Computed values

crystal; space group; case; theory; remark; result; lab value
SnGeSi₂O₈; Immm, no. 71; -; PBE; -; directionally averaged hole effective mass (harmonic mean) 1.498 m_e; -
CdSnCl₄; C2/m, no. 12; on the lattice of PbSnCl4; WC; doubtful; directionally averaged hole effective mass (harmonic mean) 2.553 m_e; -
ordered W₀.₅Mo₀.₅Se₂; -; nanosheet; GLLB-SC; -; directionally averaged hole effective mass (harmonic mean) 0.527 m_e; -
BaPbTi₂O₆; Pmm2, no. 25; -1% uniaxial strain along [001]; PBEsol; doubtful; directionally averaged hole effective mass (harmonic mean) 0.884 m_e; -
Al₈C₄S₃O; R3m, no. 160; +1% biaxial strain in the (0001) plane; PBEsol; doubtful; directionally averaged hole effective mass (harmonic mean) 0.460 m_e; -
InAlS₃; P6₃/mmc, no. 194; -; r2SCAN; -; directionally averaged hole effective mass (harmonic mean) 0.916 m_e; -
ScCu₂GaO₄; P3̄m1, no. 164; -; PBEsol; doubtful; directionally averaged hole effective mass (harmonic mean) 1.166 m_e; -
ordered Ga₀.₇₅Al₀.₂₅N; P3m1, no. 156; +0.5% biaxial strain in the (10-10) plane; PBEsol; -; "directionally averaged hole effective mass (harmonic mean) 0.523 m_e; strain energy 0.659 meV per atom; average of the two in-plane principal stresses (tension taken as positive) 1.928 GPa"; -
MgCd₂HgTe₄; Cm, no. 8; -2.4% uniaxial strain along [001]; PBEsol; -; "directionally averaged hole effective mass (harmonic mean) 0.163 m_e; strain energy 2.394 meV per atom; uniaxial stress σ (positive in tension) -0.881 GPa"; -
Be₃MgO₄; I4̄2m, no. 121; -; r²SCAN+rVV10; doubtful; directionally averaged hole effective mass (harmonic mean) 1.120 m_e; -
perovskite KZnF₃; Pm3̄m, no. 221; -2.25% uniaxial strain along [001]; rSCAN; doubtful; directionally averaged hole effective mass (harmonic mean) 1.122 m_e; -
Na6AsPS4Se4; P1; +1% biaxial strain in the (001) plane, other dimensions held; PBEsol; -; "directionally averaged hole effective mass (harmonic mean) 0.875 m_e; strain energy 0.325 meV per atom; average of the two in-plane principal stresses (tension taken as positive) 0.533 GPa"; -
HfO2; -; sheet; LDA; -; directionally averaged hole effective mass (harmonic mean) 1.562 m_e; -
CdI2-type MgI₂; -; -1% biaxial strain in the (0001) plane; LDA; -; "directionally averaged hole effective mass (harmonic mean) 0.585 m_e; strain energy 1.246 meV per atom; average of the two in-plane principal stresses (tension taken as positive) -0.652 GPa"; -
SnSi5C6; P3m1; +2.4% uniaxial strain along [0001], other dimensions held; GFN1-xTB (tight binding); -; "directionally averaged hole effective mass (harmonic mean) 1.159 m_e; strain energy 8.519 meV per atom; uniaxial stress σ (positive in tension) 9.629 GPa"; -
CsPbBr₃; Amm2, no. 38; +2.4% uniaxial strain along [010]; PBEsol; -; "directionally averaged hole effective mass (harmonic mean) 0.210 m_e; strain energy 1.696 meV per atom; uniaxial stress σ (positive in tension) 0.673 GPa"; unstrained CsPbBr3 (Pnma): hole mass = 0.24 m_e (single crystal, angle-resolved photoelectron spectroscopy)
Hf₂SnO₆; I4/mmm, no. 139; at 4 GPa; PBEsol; -; directionally averaged hole effective mass (harmonic mean) 0.869 m_e; -
ordered Zr₀.₅Hf₀.₅O₂; P2₁2₁2, no. 18; -; MS2; doubtful; directionally averaged hole effective mass (harmonic mean) 2.648 m_e; -
LaBiAl₂O₆; P4/mmm, no. 123; -; r2SCAN; doubtful; directionally averaged hole effective mass (harmonic mean) 1.215 m_e; -
CuGaSSe; Cc, no. 9; -1.2% biaxial strain in the (100) plane; r2SCAN; -; directionally averaged hole effective mass (harmonic mean) 0.308 m_e; -
KPb₂Cl₅; I4/mcm, no. 140; at 3 GPa; PBEsol; -; directionally averaged hole effective mass (harmonic mean) 1.478 m_e; -
Ba₂PbTiO₆; Pmm2, no. 25; -1.2% uniaxial strain along [100]; revTPSS; doubtful; directionally averaged hole effective mass (harmonic mean) 2.104 m_e; -
GeHfO₄; Cmmm, no. 65; -; LDA; -; directionally averaged hole effective mass (harmonic mean) 1.642 m_e; -
SrCdAsF; P4/nmm, no. 129; -; LDA; -; directionally averaged hole effective mass (harmonic mean) 0.303 m_e; -
ordered Ge₀.₅Si₀.₅O₂; P2₁, no. 4; -0.8% uniaxial strain along [001]; RPBE+D3; -; directionally averaged hole effective mass (harmonic mean) 2.678 m_e; -
GaInO₃; R32, no. 155; -; r2SCAN; doubtful; directionally averaged hole effective mass (harmonic mean) 2.528 m_e; -
YAl₂InN₄; Cmmm, no. 65; -; PBE; doubtful; directionally averaged hole effective mass (harmonic mean) 0.592 m_e; -
rhombohedral perovskite KNbO₃; -; -0.5% uniaxial strain along [11-20]; RPBE; doubtful; directionally averaged hole effective mass (harmonic mean) 1.649 m_e; -
ordered GeSe₀.₅Te₀.₅; -; nanosheet, +0.5% biaxial strain in its plane; r²SCAN+rVV10; -; "directionally averaged hole effective mass (harmonic mean) 0.157 m_e; strain energy 0.303 meV per atom; mean in-plane 2D stress (positive = tensile) 0.591 N/m"; -
HfZrS3Se; P3m1; -; PBE+D3(BJ); -; "directionally averaged hole effective mass (harmonic mean) 0.293 m_e; G_H 27.78 GPa; Young's modulus (Voigt–Reuss–Hill average) 67.39 GPa; single-crystal elastic constant C11 135.7 GPa; single-crystal elastic constant C12 26.45 GPa"; -
vacancy-ordered double perovskite Cs₂SnCl₆; Fm3̄m, no. 225; -; PBEsol; doubtful; directionally averaged hole effective mass (harmonic mean) 1.681 m_e; -
hexagonal BN; -; -2.25% biaxial strain in the (0001) plane, other dimensions held; LDA; doubtful; directionally averaged hole effective mass (harmonic mean) 0.869 m_e; -